First-principles data

Experimentally, unstrained TiN (Fm-3m) has a volume of 9.49 Å³/atom (diffraction). LAK predicts that osbornite (titanium mononitride) (-2.4% biaxial strain in the (111) plane) has a cell volume per atom of 9.5 Å³/atom.

r2SCAN+SOC predicts that tetragonal NbP₂ScV₂ (I4mm) has a cell volume per atom of 14.6 Å³/atom.

Measurements on KBiF6 (P-4c2) find a volume of 17.33 Å³/atom (diffraction). HSE gives KBiF6 (P312) a cell volume per atom of 21.1 Å³/atom.

HSE gives tetragonal Au₂SnSrZn (I4̄m2) a cell volume per atom of 23.6 Å³/atom.

r²SCAN predicts that orthorhombic chromium monoboride (+3.6% shear strain between [100] and [010]) has an electronic DOS in a window of about ±0.2 eV centered on the Fermi energy of 0.607 states/eV per atom, an average electron speed at the Fermi level of 3.610 10⁵ m/s, an energy difference ΔE with respect to the unstrained lattice of 7.967 meV atom⁻¹ and a shear component of the stress tensor of 8.586 GPa.

optPBE-vdW gives tetragonal La₂SbSe (P4/mmm) an electronic DOS in a window of about ±0.2 eV centered on the Fermi energy of 0.497 states/eV per atom, an average electron speed at the Fermi level of 5.409 10⁵ m/s, a direction-averaged Drude plasma frequency of 3.552 eV, an ωp (basal plane) of 3.490 eV, an ωp ∥ c of 3.674 eV and a bulk resistivity × MFP, directional mean of 22.56 10⁻¹⁶ Ω m².

r²SCAN predicts that rhombohedral C₂MgMnO₆ (R3̄) has an E_f of -2.00 eV per atom.

GGA-PBEsol gives cubic AlCY₃ (Pm3̄m) a cell volume per atom of 22.6 Å³/atom.

GGA-PBEsol predicts that monoclinic AgBr₃INa₃ (Cm) has an E_f of -1.23 eV per atom.

HSE predicts that tetragonal CsF₄MgTl (I4mm) has an average electron effective mass of 0.63 m0.

Experiment gives PdGe (Pnma) at ambient pressure a volume of 15.75 Å³/atom (diffraction). optB88-vdW predicts that PdGe (P213) (at 15 GPa) has a cell volume per atom of 15.1 Å³/atom.

GFN1-xTB (tight binding) predicts that rhombohedral As₂GaIn₄P₃ (R3m) has a cell volume per atom of 26.0 Å³/atom.

r²SCAN gives trigonal ordered Ga₀.₅Al₀.₅N (P3m1) a theoretical density of 4.742 g/cc, a nearest-neighbor distance averaged over all atoms of 1.906 angstrom, an a of 3.145 angstrom, a unit cell dimension c of 5.097 angstrom and a minimum distance from Ga to any other atom of 1.934 angstrom.

r²SCAN gives cubic InLiRh₂ (Fm3̄m) a frequency of the lowest Γ-point optical mode (negative values denote imaginary frequencies) of 146.4 cm^-1.

HSE predicts that SrPd2In (P63/mmc) has a calculated energy band gap of 0.00 eV.

r2SCAN+D3(BJ) predicts that monoclinic As₄OSSe₄ (Cm) has an orientationally averaged effective hole mass (harmonic average) of 0.756 m0 and a Γ-point frequency of the computational cell's topmost phonon branch of 648.3 cm^-1.